DFT results

Crystal	Space group	System	Method	Remark	Result	measured
Pt3Co7	C2/m	-	r²SCAN	-	bulk modulus 212 GPa	-
PtAs	P-3m1	Zn interstitial	r²SCAN	-	binding energy of one added Zn atom -0.07 eV; voltage for one added Zn atom -0.03 V; volume that one added Zn atom takes up 6.2 Å³; change of the cell's net moment with one Zn atom added 0.00 μB	-
Ti5Al2N3	R-3m	isolated Mg solute atom	r²SCAN	-	heat of solution of Mg on Ti's site 0.94 eV; heat of solution of Mg on Ti's site at saturation 0.94 eV; change of volume by one atom of Mg on Ti's site 1.0 Å³	-
HoTiO3Cl	C2/m	-	HSE06	4f levels left out	calculated band gap 4.90 eV	-
ordered Mg0.4Hg0.2Zn0.4Se	I-4m2	-	r2SCAN+rVV10	-	density 5.13 g/cm³; energy above competing phases 29 meV/atom; cohesive energy 3.07 eV/atom	-
Ga2MgAc	Pnma	-	PBEsol	-	magnetic moment 0.00 μB per atom	-
ZnZr8N4	I4/m	dilute V solute	PBEsol	-	heat of solution of V on Zn's site 0.69 eV; heat of solution of V on Zn's site at saturation 0.69 eV; change of volume by one atom of V on Zn's site -0.3 Å³	-
Al4Bi2O9	Pbam	-	HSE06	-	magnetic moment 0.00 μB per atom	-
Ga5As3Te3	Pc	-	the study of doping limits (r2SCAN+rVV10, against HSE06's band edges)	-	p-type doping limit above the valence-band top -0.38 eV; n-type doping limit below the conduction-band bottom 0.08 eV; higher doping limit 0.08 eV	-
RuCa2O4	Pbca	-	r²SCAN	-	shear modulus 51 GPa; Young's modulus 135 GPa	-
Al4CO4	Cmc21	-	HSE06	-	calculated band gap 5.20 eV	-
Ni3O8	R-3	pH: 7	a Pourbaix diagram (r2SCAN, with tabulated energies of ions and oxides)	-	driving force to decompose in water at pH 7 and 1.23 V 0.31 eV per atom; share of its atoms other than O and H that dissolve or leave as gas at pH 7 and 1.23 V 100 %; volume of the solids with oxygen that it turns into at pH 7 and 1.23 V, over its own 0.0	-
Ta2Ba2O7	Immm	-	r2SCAN+rVV10	-	formation energy -3.35 eV per atom	-
Ca2PbAlF9	P-1	-	r²SCAN	-	formation energy -3.76 eV per atom	-
ScSeO3Cl (010) surface	Pnma	-	band alignment in G0W0 (on r2SCAN's bands)	-	ionisation energy by G0W0 at the most stable face 9.27 eV; electron affinity by G0W0 at the most stable face 2.65 eV	-
Ba2GaTe4	P21/c	-	r2SCAN+rVV10	-	calculated band gap 0.68 eV	-
Be3ZnSe4	I-42m	-	HSE06	-	calculated least direct gap 3.54 eV; calculated band gap with spin-orbit coupling 3.39 eV	-
NdDyTe2	R-3m	-	r2SCAN+rVV10	-	mean surface energy of the equilibrium shape 0.51 J/m²; flatness of the equilibrium shape 1; elongation of the equilibrium shape 1.02; formation energy of a 5 nm particle -1.474 eV per atom	-
Sc3IrO6	R-3	start: r²SCAN	G₀W₀@r2SCAN	-	least direct gap by G0W0 from r2SCAN 4.09 eV; excess of the least direct gap over the band gap by G0W0 from r2SCAN 0.00 eV	-
SrTl4Cl6	R-3c	-	r2SCAN+rVV10	-	bulk modulus 21 GPa	-
CuIn3Se5	P1	-	r2SCAN+rVV10	-	formation energy -0.61 eV per atom	-
Ag2TeF6	P42/mnm	-	r2SCAN+rVV10	-	volume 16.8 Å³ per atom	-
Tl2GeTe5	P4/mbm	-	r2SCAN+rVV10	-	density 7.19 g/cm³; energy above competing phases -3 meV/atom; cohesive energy 2.85 eV/atom	density 7.34 g/cm³ (tetragonal, X-ray density)
Mo2Si	I4/mcm	-	PBEsol	-	bulk modulus 260 GPa	-
ordered Mg0.75Zn0.25Te	P-43m	neutral vacancy on the Zn sublattice	r²SCAN	-	change of the net moment by a vacancy 2 μB	-
MoNb17Ti6O36	P1	-	r2SCAN+U	-	formation energy -2.80 eV per atom	-
Ga2CuAgTe2Se2	C2	-	HSE06	-	calculated least direct gap 1.19 eV	-
Cd2CaSb2 (10-13) surface	P-3m1	-	r2SCAN+rVV10	-	surface energy 0.66 J/m²	-
VSi15N32 (02-21) surface	R-3	-	r²SCAN	may be polar	surface energy 2.20 J/m²	-
Sn24TiGe7O40	P1	-	r2SCANh	-	calculated band gap with spin-orbit coupling 2.39 eV; density 5.66 g/cm³; energy above competing phases 106 meV/atom	-
NiFeSb4	P21/c	-	r²SCAN	-	volume 20.9 Å³ per atom	-
MoTi4C5	R-3m	isolated Yb solute atom	r²SCAN	-	heat of solution of Yb -0.41 eV; heat of solution of Yb at saturation 0.22 eV; change of volume by one atom of Yb 5.7 Å³	-